At the EAM (force field) level, FePtPd2Ni4 (Pmm2) (+0.5% biaxial strain in the (010) plane) shows a mean atomic volume of 12 A^3/atom.
At the GGA-PBE level, MnCo7 (P4/mmm) (+1% (110) biaxial strain) shows a mean atomic volume of 11 A^3/atom.
According to GGA-PBE, RuPt4 (I4/mmm) (-1.5% biaxial strain in the (001) plane) has a mean atomic volume of 15 A^3/atom.
According to GW (G₀W₀@PBEsol), h-boron nitride (P63/mmc) (-1.2% (0001) biaxial strain) has a theoretical Eg of 5.2 eV. When unstrained BN (hexagonal, P63/mmc) is measured, the band gap is 6.4 eV (approximate).
According to GGA-PBEsol, BaAg2SnS4 (I222) (+0.5% biaxial strain in the (001) plane) has a mean atomic volume of 24 A^3/atom. Measurements on unstrained BaAg2SnS4 (I222) find a volume of 24.78 Å³/atom (diffraction).
At the DFT-LDA level, ordered ZnIn0.5Al1.5O4 (R-3m) shows an electron band mass of 0.32 m_e.
At the GGA-PBE level, ordered Cd0.5Hg0.5S0.5Te0.5 (R3m) shows a min. optical phonon freq. at Γ (imag. as negative) of 22.47 cm^-1.
At the PBE+D3(BJ) level, ordered In0.75Ga0.25Se (P3m1) (uniaxially strained by +0.5% along [0001]) shows an orientationally averaged effective hole mass (harmonic average) of 0.132 m_e.